Simulation summary

With MACE-MPA-0 (machine-learned potential), we obtain for ordered Si2Se2.5S0.5 (No. 12) (remark: doubtful: it relaxed to a cell whose proportions differ from the given one's by over 8%) a ΔHf of -0.2 eV per atom.
With DFT (LDA), we obtain for a two-dimensional crystal of Ga1 Ge1 Sb1 Te4 (remark: doubtful) an electron work function of 4.9 eV.
Calculations on ordered In0.75Ga0.25Te0.75Se0.25 (No. 8) with DFT-r2SCAN yield an average DOS within approximately ±0.2 eV of the Fermi level of 0.397 states/eV per atom.
With DFT-PBEsol, we obtain for Ir2 Ti1 (No. 227) an average DOS within approximately ±0.2 eV of the Fermi level of 1.236 states/eV per atom, a shear modulus (VRH average) of 131.4 GPa, a polycrystalline Young's modulus (Hill) of 339.7 GPa, an energy relative to the Cmmm phase of 427.0 meV per atom, a Poisson's ratio (Hill) of 0.293 and a longitudinal sound velocity vl (polycrystalline) of 5.396 km s⁻¹.
With DFT-r2SCAN, we obtain for Co6 Nb1 Ni3 Ti2 (No. 160) (-1% biaxial strain in the (11-20) plane) a unit-cell edge length a of 5.047 Å, a c-axis lattice parameter of 18.25 Å, a calculated density of 8.807 g/cc, an average nearest-neighbor distance of 2.429 Å, a min. Ti–1NN distance of 2.461 Å and a maximum first-shell bond length around titanium of 2.585 Å.
With MVS, we obtain for K2HgSiTe4 (I-42m) (-0.75% uniaxial strain along [001]) a calculated minimum direct band gap of 1.678 eV.
Calculations on F1 H1 O1 (No. 19) with HSE06+D3 yield a calculated minimum direct band gap of 6.442 eV.
With DFT (LDA), we obtain for Ca6 Cd2 N1 (No. 225) (remark: doubtful) an average DOS within approximately ±0.2 eV of the Fermi level of 0.861 states/eV per atom.
Calculations on Fe2 Mg4 Rh8 Ta1 Zr1 (No. 139) with DFT-r2SCAN (remark: doubtful: the average over energy may be far from the value at the Fermi level itself, and can even change the other way) yield an average DOS within approximately ±0.4 eV of the Fermi level of 0.272 states/eV per atom and a spin polarisation near the Fermi level of -13.59 %.
Calculations on Au1 Cd1 F5 (No. 2) with DFT-r2SCAN yield a polycrystalline shear wave velocity of 1.455 km s⁻¹ and a Debye temperature (elastic) of 191.8 K.
Calculations on B2 NiMn (Pm-3m) (+0.5% biaxial strain in the (001) plane) with DFT-PBEsol yield a calculated E_gap of 0.0 eV. Experimentally, unstrained NiMn (L1_0, P4/mmm) has a band gap of 0 eV (a metal, no gap).
With DFT-HSE06, we obtain for As2 Cd1 Mg2 O8 (No. 2) a calculated minimum direct band gap of 4.586 eV.
Calculations on Co7 Ti2 (No. 12) with r2SCAN+rVV10 (remark: doubtful) yield an average DOS within approximately ±0.2 eV of the Fermi level of 0.890 states/eV per atom, a spin polarisation near the Fermi level of -47.19 % and a largest local spin magnetic moment μ_spin of 1.822 μ_B.
Calculations on Ba2 Bi2 Cd1 (No. 36) with DFT-PBEsol yield a mean atomic volume of 38 A^3/atom.
Calculations on Nb (Im-3m) (+1.6% biaxial strain in the (110) plane, other dimensions held) with HISS+SOC yield an average DOS within approximately ±0.2 eV of the Fermi level of 1.244 states/eV per atom, a mean Fermi speed of 6.515 10⁵ m/s, an E_strain of 12.00 meV per atom and an average of the two in-plane principal stresses (tension taken as positive) of 6.332 GPa.
With optB88-vdW, we obtain for MnS2 (manganese disulfide) (No. 186) (-2.4% biaxial strain in the (0001) plane) an average DOS within approximately ±0.2 eV of the Fermi level of 0.467 states/eV per atom, a spin polarisation near the Fermi level of -15.28 % and a largest local spin magnetic moment μ_spin of 2.691 μ_B. Experiment gives unstrained MnS2 (pyrite, Pa-3) an ordered moment of 5 μB (for Mn).
With r2SCAN0, we obtain for double perovskite strontium aluminum tantalate (+1% biaxial strain in the (110) plane) a calculated minimum direct band gap of 6.138 eV and a median optical transition energy of 12.29 eV.
With DFT-r2SCAN, we obtain for Pt7 Ta6 (No. 166) a mean atomic volume of 17 A^3/atom.
With evGW0@r2SCAN, we obtain for BeCd3S4 (P-43m) a calculated minimum direct band gap of 3.014 eV.
With SevenNet-l3i5+D3(BJ) (machine-learned potential), we obtain for Ir1 La6 O12 (No. 148) (remark: without LO-TO splitting) an ω_max(Γ) of 593 cm⁻¹.
With WC, we obtain for NpBi (neptunium bismuthide) (No. 225) a largest local spin magnetic moment μ_spin of 3.615 μ_B. As measured, it has an ordered moment of 2.42 μB (for Np).
With DFT-r2SCAN, we obtain for C5 Nb1 Si3 Ti1 (No. 156) (-0.5% uniaxial strain along [0001]) a mean atomic volume of 12 A^3/atom.
With evGW@r2SCAN, we obtain for ordered Ba0.5Sr0.5O2 (No. 12) (at 4 GPa) a strong-absorption onset (α = 10 μm⁻¹) of 6.685 eV, a reflectance (589 nm) of 8.339 %, a RI at 589 nm of 1.812, an extinction coefficient κ (λ = 589 nm) of 0.000, a RI at 193 nm of 2.099 and an extinction coefficient κ (λ = 193 nm) of 0.075.
Calculations on Ag1 In2 Zn1 (No. 166) (-2.4% biaxial strain in the (0001) plane) with DFT-HSE06 yield a mean atomic volume of 20 A^3/atom.
Calculations on austenite (iron) (-1.5% uniaxial strain along [110]) with LDA (VWN) yield a magnetic moment per atom of 2.4 μB/atom. As measured, Fe (fcc, Fm-3m) has a saturation moment per atom of 2.5 μB (film, metastable fcc, epitaxial, high-spin, lattice constant 3.65 A).
With DFT-HSE06, we obtain for Al1 Ca1 N1 O1 (No. 29) a mean atomic volume of 13 A^3/atom.
With DFT-PBEsol, we obtain for Ga2TeSe2 (P1) (+2.4% biaxial strain in the (001) plane) a calculated E_gap of 1.0 eV.
With DFT-r2SCAN, we obtain for C4 Cu4 Lu3 Y1 (No. 38) a relative energy E_rel (reference: I-42m ordering) of 0.054 meV per atom.
Calculations on O8 Si3 Ti1 (No. 10) with SevenNet-0 (machine-learned potential) yield a mean atomic volume of 9 A^3/atom.
With MS-PBEl, we obtain for Ga3 Sn5 (No. 47) (remark: doubtful: it includes the strain energy of another functional's geometry) a ΔHf of 0.0 eV per atom.
Calculations on Ca2 S2 Se2 Zr1 (No. 139) (at 1 GPa) with DFT-PBEsol yield an average DOS within approximately ±0.2 eV of the Fermi level of 0.119 states/eV per atom.
Calculations on N5 Nb2 Ta2 Ti1 (No. 187) with PET-OMat-S (machine-learned potential) yield a c44 of 177.3 GPa, a Poisson's ratio (Hill) of 0.228, a longitudinal sound velocity vl (polycrystalline) of 7.555 km s⁻¹, a polycrystalline shear wave velocity of 4.485 km s⁻¹ and a Debye temperature (elastic) of 668.9 K.